Calculated properties

1. Hf2Ti3C5 (R-3m), +1% biaxial strain in the (0001) plane, other dimensions held: PBE density of states N(E) averaged over approximately E_F ± 0.2 eV 0.160 states/eV per atom, strain energy per atom 3.991 meV atom⁻¹, mean in-plane stress σ_∥ (positive = tensile) 5.700 GPa
2. Nb2S5 (Cmmm): RPBE (remark: doubtful: it includes the strain energy of another functional's geometry) formation energy from the elements -0.5 eV atom⁻¹
3. CuAl4 (I4/mmm): PBEsol density of states N(E) averaged over approximately E_F ± 0.2 eV 0.338 states/eV per atom
4. ScPb3B3 (R3m): PET-OMat-S (machine-learned potential) compression modulus 46 GPa
5. Ni3Fe (Pmmn), biaxially strained by +3% in the (001) plane: EAM (force field) cell volume per atom 11 Å^3/atom; vs observed: unstrained Ni3Fe (Pm-3m): volume 11.14 Å³/atom (diffraction)
6. Mo5Ge3 (I4/mcm): PET-OMat-S (machine-learned potential) cell volume per atom 15 Å^3/atom
7. ordered In0.4Al0.6Sb0.2As0.8 (Cm): HSE06@PBE calculated direct gap E_g,dir 0.932 eV
8. rock-salt lead monotelluride (Fm-3m): PET-OMat-S (machine-learned potential) longitudinal acoustic velocity (polycrystalline average) 2.788 km/s, polycrystalline transverse sound velocity 1.502 km/s, θ_D from elastic constants 151.9 K; vs observed: longitudinal speed of sound 2910 m/s, or 2.91 km/s (300 K, ultrasonic pulse-echo), transverse speed of sound 1610 m/s, or 1.61 km/s (rock-salt, ultrasonic), Debye temperature 135.9 K (diffraction, average of cation and anion sublattice values from atomic displacements, laboratory powder XRD)
9. LaCuO3 (Pm-3m), initialized in Pm-3m symmetry: PBEsol cell volume per atom 11 Å^3/atom; vs observed: LaCuO3 (P4/mmm): volume 11.59 Å³/atom (diffraction)
10. Ba2TiSnO6 (Fm-3m): PET-OMat-S (machine-learned potential) cell volume per atom 14 Å^3/atom
11. cubic caesium lead fluoride, biaxially strained by -0.75% in the (001) plane: mBJ calculated direct gap E_g,dir 3.810 eV
12. NbBPb2 (R3m): PBEsol mass per unit volume 10.38 g/cm³, average nearest-neighbour interatomic distance 2.566 Å, lattice parameter a 3.348 Å, lattice constant c 25.61 Å, average first-shell bond length around the Pb site 3.288 Å